DFT results

1. Sc3 Se2 Si1 [C2/c]: DFT-HSE06 calculated VBM–CBM gap 0.00 eV
2. Br1 Cs5 H4(110) slab [C2/m], 13.0 Å thick: HSEsol calculated VBM–CBM gap 2.92 eV
3. In3 Zr1 [I4/mmm]: r2SCAN+SOC calculated VBM–CBM gap 0.00 eV
4. Bi1 Si1 Te3 [P-31m]: PBEsol+D3 calculated VBM–CBM gap 0.78 eV [experimental value: Bi1 Si1 Te3 (R-3): band gap 0.25 eV (infrared absorption edge)]
5. La3B2N4, (100) film, about 7 Å thick: HISS calculated VBM–CBM gap 0.00 eV
6. Ba2 Hf1 S8 Sr2 Ti1 [Amm2]: DFT-HSE06 calculated VBM–CBM gap 1.05 eV
7. Ga4 Mn3 [R-3m]: DFT-PBEsol calculated VBM–CBM gap 0.00 eV
8. ordered Hf0.5Ti0.5Se2(110) slab [Imma], 5.2 Å thick: DFT-HSE06 calculated VBM–CBM gap 1.56 eV
9. Ag1 Zn4(001) slab [C2/m], 5.5 Å thick: r2SCAN+SOC calculated VBM–CBM gap 0.00 eV
10. Co6CuAg [Pmm2]: PBEsol+SOC calculated VBM–CBM gap 0.00 eV
11. Cu1 K2 Nb1 Se4(100) slab [Fddd], 7.1 Å thick: HISS (remark: doubtful: a missing or small moment may come from starting with too little spin, or none) calculated VBM–CBM gap 0.32 eV
12. BaPdTe, (110) film, about 11 Å thick (on the ordered crystal's own axes): DFT-HSE06 calculated VBM–CBM gap 1.11 eV
13. In1 Sn2 Te4(110) slab [I-42d], 11.1 Å thick: DFT-HSE06 calculated VBM–CBM gap 0.00 eV
14. Al2 Sc3 Zn4(010) slab [C2/m], 8.6 Å thick: DFT-HSE06 calculated VBM–CBM gap 0.00 eV
15. Ni5 Ti1(010) slab [Cmmm], 15.8 Å thick: DFT-PBEsol calculated VBM–CBM gap 0.00 eV
16. TiNb2Mo4Al [C2/m]: DFT-r2SCAN calculated VBM–CBM gap 0.00 eV
17. Al2 Ge1 Mn1(001) slab [Cmcm], 7.9 Å thick: DFT-r2SCAN calculated VBM–CBM gap 0.00 eV
18. Co4 Ni5(100) slab [I4/mmm], 3.7 Å thick: DFT (LDA) calculated VBM–CBM gap 0.00 eV
19. Mn3 Mo1 Ti2 [P4/mmm]: HISS calculated VBM–CBM gap 0.00 eV
20. In1 Nb1 O6 Sr2(010) slab [P21/c], 8.6 Å thick: HISS calculated VBM–CBM gap 4.67 eV
21. Ni3Cu2Ga [Cmmm], (100) surface, 3.7 Å film: DFT-HSE06 calculated VBM–CBM gap 0.00 eV
22. TaNb2Mo3 [P2/m]: WC calculated VBM–CBM gap 0.00 eV
23. C2 Nb2 Zr1, thin (100)-oriented layer, film thickness ~10 Å, plane indexed on the ordered lattice, B replacing the outermost C atoms: DFT-HSE06 calculated VBM–CBM gap 0.00 eV
24. Nb1 Rh5, thin (100)-oriented layer, t ≈ 8 Å, outermost Nb atoms replaced with Mo: DFT-PBEsol calculated VBM–CBM gap 0.00 eV